Simulation summary

DFT-r2SCAN gives BiSnIn5 in P4/mmm, No. 123 an optical reflectivity R at 450 nm of 81 %, an optical reflectivity R at 550 nm of 84 %, an optical reflectivity R at 633 nm of 84 % and an optical reflectivity R at 650 nm of 84 %.

r2SCAN+SOC gives Co4MgSc in F-43m, No. 216 a total spin magnetisation (μ₀M_spin) of 0.81 T.

DFT-r2SCAN predicts that TiHf2B2 in Immm, No. 71 has an imaginary part of the dielectric constant due to interband transitions at 3 eV of 13 and an imaginary part of the dielectric constant due to interband transitions at 5 eV of 7.9.

DFT-r2SCAN gives RhLaF6 in R-3, No. 148 a splitting of the top two valence bands of 0.00 eV.

DFT-r2SCAN gives Sc2MgRh in Fm-3m a NN Sc–Mg separation of 2.91 Å and a NN Sc–Rh separation of 2.91 Å.

r2SCAN+rVV10 shifted to the HSE06 gap gives BiPm2Cs3Se6 in C2/m, No. 12 a n(0) of 2.46, an electronic dielectric constant of 6.05, a refractive index at a wavelength of 589 nm of 2.66, a Δn(λ → ∞) of 0.133, a birefringence Δn at 589 nm of 0.194 and a V_d of 8.9.

r2SCAN+rVV10 predicts that ZnTeI in C2/m, No. 12 has a hole mass along the b-axis of 0.21 m₀, a hole effective mass at 14° from [101] of 1.2 m₀ and a hole effective mass at 15° from [10−1] of 3.3 m₀.

r2SCAN+U gives CrLi3F6 in Pna21, No. 33 a B/G of 1.84, a compressional wave velocity of 5.88 km/s, a shear-wave speed c_s of 3.30 km/s, an average sound speed v_avg of 3.68 km/s, a Debye temperature of 510 K and a κ_L,min of 1.5 W/(m K).

In the lab, BaMgC2O6 (R32) shows a volume of 12.21 Å³/atom (diffraction). DFT-r2SCAN predicts that BaMgC2O6 in R-3, No. 148 has a volume of 12.2 Å³/atom.

r2SCAN+rVV10 predicts that C3H5NO3 in P21/c, No. 14 has a Bader partial charge averaged over C sites of 1.19 e, a Bader partial charge averaged over H sites of 0.30 e, a Bader partial charge averaged over O sites of -1.25 e and a Bader partial charge averaged over N sites of -1.32 e.

r2SCAN+rVV10 gives CsBiBeCl6 in P3 a conduction-band density-of-states effective mass of 5.4 m₀, a N_C (300 K) of 3.1e+20 cm^-3, an energy separation to the next conduction band of 0.32 eV, a m_h* of 4.5 m₀, a m_dh* of 7.2 m₀ and a hole effective density of states (Nv) at 300 K of 4.9e+20 cm^-3.

r2SCAN+rVV10 gives Au2Sr2Sb in Immm, No. 71 a mean interband ε″ (800–2500 nm) of 9.8.